Calculated properties

Within GGA-PBEsol, MgCd2ZnO4 [Cm] is found to have an a-axis lattice constant of 12.69 Å, a unit cell dimension b of 3.394 Å, a unit cell dimension c of 5.849 Å, a crystallographic density D_x of 5.622 g cm⁻³, a mean nearest-neighbour (NN) spacing of 2.021 Å and a lattice angle β of the conventional cell of 117.4 °.
When SnNi3 (Fm-3m) is measured, a = 5.98 Å (diffraction). Within GGA-PBE, D03 SnNi₃ is found to have an a-axis lattice constant of 5.937 Å, a crystallographic density D_x of 9.358 g cm⁻³ and a mean nearest-neighbour (NN) spacing of 2.571 Å.
cubic aluminum monophosphide (under biaxial strain of +1.6% in the (110) plane, other dimensions fixed) was studied in GGA-PBE (remark: doubtful), where its effective mass of electrons equals 0.34 mₑ.
Within PET-OMat-S (machine-learned potential), W₂TiHfSi₄ [#25] is found to have an average volume per atom of 15.7 Å3/atom.
Within GFN1-xTB (tight binding), W₄SSe₇ [#6] (ε_biax = +1% in the (001) plane) (remark: doubtful) is found to have an effective mass of electrons of 0.65 mₑ.
Experimentally, unstrained CrSb (NiAs type, P63/mmc) has an ordered moment of 2.8 μB (for Cr, neutron diffraction). Within WC, NiAs-type chromium monoantimonide [#194] (ε_biax = +2.4% in the (101̄0) plane) is found to have a DOS near E_F (about ±0.2 eV) of 0.525 states/eV per atom, a mean Fermi speed of 4.864 10⁵ m/s, a near-E_F spin polarization of 33.98 % and a maximum spin magnetic moment on a single atom of 3.054 μ_B.
Experiment gives TiO2 (rutile, P42/mnm) a highest zone-centre phonon of 826 cm⁻¹ (Raman). fluorite TiO2 [Fm-3m] was studied in vdW-DF-cx (remark: without LO-TO splitting), where its top zone-centre optical mode equals 581 cm^-1.
In experiments on FePt3 (Pm-3m), the formation enthalpy is -82.6 kJ/mol (give or take 0.024). Within LDA, L12 FePt₃ (remark: not the ground state) is found to have a formation energy of -0.14 eV per atom.
Cd₅Pd₅Sr₂ [#187] was studied in PW91, where its calculated band-gap energy equals 0.00 eV.
When SiO2 (P42/mnm) is measured, the optical gap is 8.75 eV (single crystal, 290 K, optical absorption threshold). Within TPSS, β-quartz silicon(IV) oxide is found to have a calculated lowest direct bandgap of 5.973 eV.
AlScN₂ [#166] was studied in GGA-PBEsol, where its a-axis lattice constant equals 3.032 Å, its unit cell dimension c equals 14.68 Å, its crystallographic density D_x equals 4.261 g cm⁻³, its mean nearest-neighbour (NN) spacing equals 2.111 Å and its minimum pair distance r_min around Al sites equals 2.085 Å.
Within GGA-PBEsol, BaPd2As2 [P4/mmm] (remark: without LO-TO splitting) is found to have a top zone-centre optical mode of 221 cm^-1.